Computed values

Crystal, Symmetry, System, Method, Remark, Result, experiment
Ba2Pd6CuP, R-3m, -, r2SCAN, -, lattice parameter a 6.831 Å; lattice parameter c 15.29 Å, -
A15 Ta3Au, Pm-3n, -, r2SCAN, -, density of states N(E) averaged over approximately E_F ± 0.4 eV 1.075 states/eV per atom, -
Ga7As4Sb3, Cm, "neutral Ga vacancy (site 3 of 7), 28-atom cell", HSE06, -, computed largest gap near E_F 0.308 eV; computed HOMO-LUMO gap 0.000 eV, -
β-lithium orthophosphate, -, -, DD-r2SCANH, -, computed largest gap near E_F 10.48 eV; computed HOMO-LUMO gap 10.48 eV, "Li3PO4 (Pnma): optical gap = 8.37 eV (single crystal, 78 K, optical absorption edge at K = 100 cm-1)"
MgTe, R-3m, "Bi substituting for Te, 1 in 14", rVV10, -, net spin magnetisation per cell 1 Bohr magnetons; largest atomic spin magnetic moment 0.250 Bohr magnetons, -
MgBi2O6, P42/mnm, "W substituting for Bi, 1 in 8", optB88-vdW, doubtful: it includes the strain energy of another functional's geometry, substitutional energy -5.8 eV, -
Sc2Au3Ag, -, "film, in (110) orientation,, about 12 Å thick", PBEsol, -, lattice parameter a 4.964 Å; lattice constant b 8.703 Å; mean NN distance 2.817 Å; geometric thickness (center to center of the outermost atoms) 9.996 Å, -
CoNi2, I4_1/amd, "(001) face, 20.7 Å film", r2SCAN, -, electron work function 4.7 eV, -
Mg11YCu, C2/m, "neutral yttrium-on-copper antisite, 52-atom cell, from the pure elements", HSE06, doubtful: it includes the strain energy of another functional's geometry, formation enthalpy 1.0 eV, -
Y6Zn5Sn, C2/m, -, WC, -, density of states N(E) averaged over approximately E_F ± 0.4 eV 0.769 states/eV per atom, -
BiSb5Se6Te3, P1, "neutral Te vacancy (next to 1 Bi and 5 Sb), 30-atom cell", PBEsol0, -, computed largest gap near E_F 1.383 eV; computed HOMO-LUMO gap 1.383 eV, -
Hf3Te, I-4, "(100) face, 11.1 Å film", r2SCAN, -, electron work function 3.5 eV, -
Mn2CoAl, P4mm, "(110) surface, 6.0 Å film", BEEF-vdW, -, density of states N(E) averaged over approximately E_F ± 0.2 eV 0.731 states/eV per atom; spin polarization around the Fermi energy -27.04 %; largest atomic spin magnetic moment 3.622 Bohr magnetons, -
Zn6S3Se2Te, Cm, "neutral vacant sulfur site (site 1 of 3), 36-atom cell", DD-PBE0, -, computed largest gap near E_F 2.177 eV; computed HOMO-LUMO gap 2.177 eV, -
YSc3In2N6, C2, "neutral Sc vacancy (site 2 of 3), 36-atom cell", mBEEF, -, net spin magnetisation per cell 3.001 Bohr magnetons; largest atomic spin magnetic moment 0.385 Bohr magnetons, -
Ga8P7As, P3m1, "aluminum-for-gallium substitution (site 6 of 8), 1 in 24", PBEsol, -, substitutional energy -0.3 eV, -